ScIr2Al3 (P6/mmm) | MACE-MPA-0 (machine-learned potential) | elastic stiffness coefficient c44 80.25 GPa | Voigt-Reuss-Hill Poisson ratio ν_VRH 0.292 | longitudinal sound speed in the polycrystalline material 5.131 km s⁻¹ | S-wave velocity of the polycrystalline material 2.779 km s⁻¹ | elastic Debye temperature θD 365.2 K
GdPt5Al2 (I4/mmm) | GGA-PBEsol | lowest zone-centre optic mode frequency (negative when imaginary) 74.23 cm-1
SnTi2S5Se (Cm) | rVV10 | V/N 21.9 Å³ per atom
K2SeO3 (P-3m1) | r²SCAN+D3(BJ) | average electronic part of the relative permittivity 2.533 | directionally averaged long-wavelength refractive index 1.592 | double refraction (ne − no) -0.055
K2AgIrH6 (P-3m1) | r²SCAN-L | theoretical min. direct gap 2.873 eV
BaVN3 (Cmcm), under 8 GPa pressure | HSE06 hybrid DFT | lowest zone-centre optic mode frequency (negative when imaginary) -415.3 cm-1
ZrRhNiCu (Pmmm) | RPA@r²SCAN | formation enthalpy -0.49 eV per atom
C4N6 (Cmce), under 2 GPa pressure | r²SCAN+D3(BJ) | theoretical band gap Eg 1.50 eV
IrZn6 (Fm-3m) | r2SCAN meta-GGA | electron-phonon coupling constant λ 0.634 | electronic mean free path at T = 300 K 4.860 nm
Mg2BC2 (I4/mmm) | MACE-MPA-0 (machine-learned potential) | formation enthalpy 0.10 eV per atom
CuAsTe (P-3m1) | HSE06 hybrid DFT | K0 59 GPa
WCu4Al3 (I4/mmm) | HSE06 hybrid DFT | V/N 13.3 Å³ per atom
Pd5CdP (P4/mmm) | optB88-vdW | N(E) within ~0.2 eV of EF 0.365 states/eV per atom
LaAuSb (P3m1) | PET-MAD-S 1.6 (machine-learned potential) | shear modulus (VRH average) 25.81 GPa | Young's modulus (Voigt–Reuss–Hill average) 67.58 GPa | elastic stiffness coefficient c11 116.1 GPa | elastic stiffness coefficient c12 53.38 GPa | elastic stiffness coefficient c13 41.11 GPa | elastic stiffness coefficient c33 61.86 GPa
2H-molybdenum ditelluride (P63/mmc) | TM | theoretical min. direct gap 1.012 eV [experiment: smallest direct gap 1.06 eV (spectroscopic ellipsometry)]
epsilon-indium monoselenide, under 6 GPa pressure | HSEsol | theoretical band gap Eg 1.32 eV [experiment: InSe (P-6m2) at ambient pressure: band gap 1.31 eV (4 K, near-band-edge photoluminescence peak)]
CdInGaSe2Te2 (C2), at 1 GPa | HSE06 hybrid DFT | theoretical min. direct gap 1.817 eV
Mg5PdAl (P4/mmm) | PET-MAD-S 1.6 (machine-learned potential) | shear modulus (VRH average) 26.80 GPa | Young's modulus (Voigt–Reuss–Hill average) 68.34 GPa | elastic stiffness coefficient c11 86.55 GPa | elastic stiffness coefficient c12 28.72 GPa | elastic stiffness coefficient c13 39.78 GPa | elastic stiffness coefficient c33 67.03 GPa
zinc-blende ZnS, -2% isotropic strain within the (110) plane | GGA-PBEsol | theoretical band gap Eg 2.09 eV [experiment: unstrained ZnS (β, F-43m): band gap 3.54 eV (300 K)]
KLaTe2 (R-3m) | GGA-PBEsol | V/N 37.6 Å³ per atom [experiment: volume 38.36 Å³/atom (diffraction)]
Si2GeSn (Fmm2), +0.5% strain applied along the [001] axis | OFR2 | V/N 25.2 Å³ per atom
CsAlTe2 (C2/c) | DFT-LDA (remark: doubtful: it includes the strain energy of another functional's geometry) | formation enthalpy -0.80 eV per atom
Li2AlBSe4 (I-4) | GGA-PBEsol | K0 47 GPa
Mg3ZnO4 (Cmmm), +1% biaxial strain in the (001) plane | PET-MAD-S 1.6 (machine-learned potential) | average κL at 300 K 14.70 W m-1 K-1 | direction-averaged lattice contribution to the thermal conductivity at 300 K with every element isotopically pure 15.22 W m-1 K-1
LiAsF6 (lithium hexafluoroarsenate) (Fm-3m) | GGA-PBEsol | static k value 6.2
LaZn2Ga3 (P6/mmm) | GGA-PBEsol | N(E) within ~0.2 eV of EF 0.409 states/eV per atom | shear modulus (VRH average) 32.57 GPa | Young's modulus (Voigt–Reuss–Hill average) 85.71 GPa | elastic stiffness coefficient c11 118.8 GPa | elastic stiffness coefficient c12 50.61 GPa | elastic stiffness coefficient c13 53.75 GPa
PbSi6C (P-42m) | GFN1-xTB (tight binding) | theoretical band gap Eg 0.00 eV
Be2CdHgTe4 (I-4) | r2SCAN meta-GGA | lowest zone-centre optic mode frequency (negative when imaginary) 40.38 cm-1
GaAl3N4 (R3m), under 8 GPa pressure | GW (G0W0 from HSE06) | theoretical min. direct gap 5.385 eV [experiment: GaAl3N4 (alloy, P63mc): band gap 5.2 eV (film, doped, 295 K, photoluminescence)]
VNb5N6 (P-62m) | HSE06 hybrid DFT | N(E) within ~0.4 eV of EF 0.160 states/eV per atom
TaVCSe2 (P3m1) | r²SCAN+D3(BJ) | V/N 16.0 Å³ per atom
Ga2AlPSb2 (I-4m2), in the Ga2AlAsSb2 lattice | GGA-PBEsol | lowest zone-centre optic mode frequency (negative when imaginary) 44.25 cm-1